DFT results

GGA-PBEsol predicts that ScSbO4 in P21/c has a transverse speed of sound in a polycrystal of 4.202 km/s and an elastic Debye temperature of 611.6 K. HSE gives MoPt2-type VPt2 in Immm a volume of 14 Å³/atom. Experiment gives it a volume of 14.39 Å³/atom (diffraction). PET-OMat-S+D3(BJ) (machine-learned potential) predicts that delafossite GaCuO2 in R-3m (+0.5% (10-10) biaxial strain) has a lowest optical phonon at the zone centre (negative if imaginary) of 123.7 cm⁻¹. r²SCAN predicts that KAsF4 in C2 has a volume of 17 Å³/atom. LDA gives WC-type NbN in P-6m2 (-1% biaxial strain in the (10-10) plane) a volume of 11 Å³/atom. Experimentally, unstrained NbN (P-6m2) has a volume of 10.44 Å³/atom (diffraction). GW (G0W0 from HSE06) predicts that YInGe2O7 in C2 has a calculated band gap of 5.7 eV. HISS gives Ta2Si in P-3m1 a lowest optical phonon at the zone centre (negative if imaginary) of 120.8 cm⁻¹. HSE06+D3(BJ) gives As2Se3 in P-3m1 a volume of 22 Å³/atom. In experiments on As2Se3 (P21/c), the volume is 25.93 Å³/atom (diffraction).